Simulation summary

According to PBEsol+D3(BJ), BaIn₂O₄ in I4/mmm has an average volume per atom of 15 A^3/atom. As measured, BaIn2O4 (P21/c) has a volume of 14.68 Å³/atom (diffraction).
According to PET-OMAD-S (machine-learned potential), ordered Ga₀.₂Al₀.₈As₀.₂Sb₀.₈ in Imm2 has an average volume per atom of 28 A^3/atom.
According to r2SCAN, Ta₂VWN₄ in P3m1 (-2.4% (0001) biaxial strain) has an average volume per atom of 10 A^3/atom.
According to SevenNet-l3i5 (machine-learned potential), MgCd₅O₆ in P31m has an average volume per atom of 16 A^3/atom.
According to r2SCAN+SOC, La₃Ru₂Sn₃ in C2/m has an average volume per atom of 26 A^3/atom.
At the HSE06 level, gallium(III) sulfide in I4₁md shows an average volume per atom of 25 A^3/atom. Measurements on Ga2S3 (Cc) find a volume of 21.34 Å³/atom (294 K, diffraction).
According to MACE-MPA-0 (machine-learned potential), CoPdS₂ in P-6m2 has an average volume per atom of 15 A^3/atom.
According to r2SCAN, Y3Pd2Al7 in R-3m (+2% uniaxial strain along [0001]) has an average volume per atom of 19 A^3/atom.
According to WC, CoPd₇ in Fm-3m (remark: doubtful: the cell isn't fully relaxed) has an average volume per atom of 14 A^3/atom.
At the LDA level, Y₄Pt₄Ga in C2/m shows an average volume per atom of 21 A^3/atom.
According to PET-OMat-S (machine-learned potential), Bi2SbS4 in Imma (-2% uniaxial strain along [100]) has an average volume per atom of 27 A^3/atom.
At the MACE-MPA-0 (machine-learned potential) level, Cu4P6N12O in I-43m shows an average volume per atom of 11 A^3/atom.
At the PBEsol level, HfPdNi₂Si₄ in Pm (+2.4% [001] uniaxial strain) shows an average volume per atom of 14 A^3/atom.
According to PBEsol, Pd₃AuIn₅Sn₃ in Cm has an average volume per atom of 22 A^3/atom.
At the PET-OMAD-S+D3(BJ) (machine-learned potential) level, alpha-YSF in P4/nmm shows an average volume per atom of 15 A^3/atom. Experimentally, YSF (P63/mmc) has a volume of 19.75 Å³/atom (diffraction).
According to revTPSS, Cs₂LaYO₄ in P2/m has an average volume per atom of 20 A^3/atom.
According to PBEsol, lanthanum cobaltite in Imma (under 6 GPa) has an average volume per atom of 11 A^3/atom. Experiment gives LaCoO3 (Pm-3m) at ambient pressure a volume of 11.15 Å³/atom (diffraction).
At the rMS-RPBEl level, Au₆InSn₂ in C2/m shows an average volume per atom of 20 A^3/atom.
At the SevenNet-l3i5 (machine-learned potential) level, TiV₂NbO₈ in P2/m (under 2.5 GPa) shows an average volume per atom of 11 A^3/atom.
According to SevenNet-0 (machine-learned potential), ordered Ba₀.₅Ca₀.₅ZrO₃ in P4/mmm has an average volume per atom of 15 A^3/atom.
According to WC, Sr₂CdH₆ in I4/mmm has an average volume per atom of 12 A^3/atom.
According to HSE06, Na2MgZrSeS3 in Pm has an average volume per atom of 21 A^3/atom.
According to PBEsol, Cd4HfGeO8 in C2/m has an average volume per atom of 13 A^3/atom.
At the GAM level, In₃B₂As₅ in Imm2 (+1.5% (100) biaxial strain) shows an average volume per atom of 23 A^3/atom.
At the HSE06 level, Ba₂ZnBi₂ in Ibam (-1.2% [010] uniaxial strain) shows an average volume per atom of 38 A^3/atom. As measured, unstrained Ba2ZnBi2 (Ibam) has a volume of 36.96 Å³/atom (200 K, diffraction).
At the PBEsol level, ZrPtSi in Pnma (-1% [001] uniaxial strain) shows an average volume per atom of 16 A^3/atom. As measured, unstrained ZrPtSi (Pnma) has a volume of 16.17 Å³/atom (295 K, diffraction).
According to PBEsol, Ce₆IrO₁₂ in R-3 has an average volume per atom of 14 A^3/atom.
According to HSE12s, CoPt₂Cu₃ in Pmmm has an average volume per atom of 13 A^3/atom.
According to HISS, Pd3S in Cmcm (-1.5% uniaxial strain along [100]) has an average volume per atom of 16 A^3/atom.
At the r2SCAN level, YRu4Si6 in I-42m shows an average volume per atom of 16 A^3/atom.
At the PET-MAD-S 1.6+D3(BJ) (machine-learned potential) level, MgCd2Zn3S6 in P3m1 (P3m1 order with 29% unlike pairs) shows an average volume per atom of 22 A^3/atom.
According to MACE-MPA-0+D3(BJ) (machine-learned potential), SnZrO3 in P4mm (+0.5% uniaxial strain along [110]) has an average volume per atom of 15 A^3/atom.